Calculated properties

With MACE-MPA-0 (machine-learned potential), we obtain for ZnMgHgS3 [Cm] a bulk modulus K of 57 GPa.
With PET-OMat-S (machine-learned potential), we obtain for PdYAs [P-6m2] a bulk modulus K of 95 GPa.
Calculations on zinc silicate [I-42m] with DFT (PBEsol) yield a bulk modulus K of 108 GPa.
Calculations on Al2SSe2 [Imm2] with DFT (PBEsol) yield a bulk modulus K of 31 GPa.
Calculations on SnGaZn2Pd4 [P4/mmm] with DFT (PBEsol) yield a bulk modulus K of 158 GPa.
With hybrid DFT (HSE06), we obtain for TiNb5 [Cmmm] a bulk modulus K of 169 GPa.
With DFT (PBEsol), we obtain for Li2CaGeSe2S2 [Fmm2] a bulk modulus K of 36 GPa.
Calculations on CsGeAs [P3m1] with PBEsol+D3 yield a bulk modulus K of 35 GPa.
Calculations on SnGaMg6 [P4/mmm] with DFT (PBEsol) yield a bulk modulus K of 45 GPa.
Calculations on ordered K2NaP0.5Sb0.5 [P-6m2] with DFT (PBEsol) yield a bulk modulus K of 17 GPa.
With DFT (PBEsol), we obtain for ordered BeHg0.5Zn0.5S2 [P3m1] a bulk modulus K of 78 GPa.
Calculations on VNbC2 [P-6m2] with DFT (PBEsol) yield a bulk modulus K of 250 GPa.
With MACE-MPA-0 (machine-learned potential), we obtain for NaAlSe2 [R-3m] a bulk modulus K of 48 GPa.
Calculations on GaCu4Sc [F-43m] with HSE12s yield a bulk modulus K of 110 GPa.
Calculations on Au2Sc2C [R-3m] with PET-OMat-S (machine-learned potential) yield a bulk modulus K of 101 GPa.
Calculations on HgCu3Ti4 [I4/mmm] with MACE-MPA-0 (machine-learned potential) yield a bulk modulus K of 114 GPa.
With hybrid DFT (HSE06), we obtain for Hf5Mg [P4/mmm] a bulk modulus K of 90 GPa.
With PET-OMAD-S (machine-learned potential), we obtain for VHfB2 [Amm2] a bulk modulus K of 208 GPa.
Calculations on Ga4CuPd [P4/mmm] with DFT (PBEsol) yield a bulk modulus K of 101 GPa.
With DFT-LDA, we obtain for PbZnSSe [P63mc] a bulk modulus K of 48 GPa.
Calculations on Ag2MgSiSe4 [I-4] with hybrid DFT (HSE06) yield a bulk modulus K of 50 GPa.
Calculations on magnesium silicon nitride [P3m1] with PET-OMAD-S (machine-learned potential) yield a bulk modulus K of 157 GPa. In the lab, MgSiN2 (Pna21) shows a bulk modulus of 184 GPa (powder).
With PET-OMAD-S (machine-learned potential), we obtain for LaTlSe2 [P63/mmc] a bulk modulus K of 36 GPa.
With DFT (PBEsol), we obtain for SnMnTl2Se4 [I-42m] a bulk modulus K of 30 GPa.